Computed values

Formula, Symmetry, System, Functional, Volume per atom [Å³ per atom], experimental value
Ho2Ni2Bi, Cmmm, -, DFT (r2SCAN), 20.6, -
Cu2CdSnTeSe3, Cm, -, DFT (r2SCAN), 25.9, -
Rb5As2Br2, Cmce, -, r2SCAN+rVV10, 37.3, -
Ag2HgGeS4, I-42m, -, DFT (r2SCAN), 23.1, -
NaPd3O4, Pm-3n, -, DFT (r2SCAN), 11.4, -
AgIn16Ga15Sb32, I-4m2, -, r2SCAN+rVV10, 31.5, -
La4O4S3, Amm2, -, r2SCAN+rVV10, 19.8, -
Zn6Ti36BN24, Cm, spin-unpolarized, DFT (r2SCAN), 11.3, -
Ti8V15O52(PO4), R3, -, DFT (r2SCAN), 15.2, -
BaSnO2, P2_1/c, -, r2SCAN+rVV10, 19.4, -
W4Mo3, I4/mmm, -, DFT (r2SCAN), 15.8, -
O3-NaTiO2, R-3m, -, DFT (r2SCAN), 10.6, -
Gd3V2N6, I4/mmm, -, DFT (r2SCAN), 12.5, -
Pd5Cu2Sb, I4/mmm, -, DFT (r2SCAN), 14.7, -
Sc2MoO6, P4_2/mnm, -, r2SCAN+rVV10, 11.6, -
TbVO4, I41/a, -, DFT (r2SCAN), 11.9, TbVO4 (I41/amd): volume 13.44 Å³/atom (diffraction)